compound  symmetry  system  observed  functional  average volume per atom [Å^3/atom]
LaScHf2O7  C2  -0.8% uniaxial strain along [010]  -  CHGNet 0.3.0 (machine-learned potential)  16.3
hexagonal LaBr3  -  under biaxial strain of -1.2% in the (0001) plane  unstrained LaBr3 (P63/m): volume 30.98 Å³/atom (diffraction)  vdW-DF2  33.6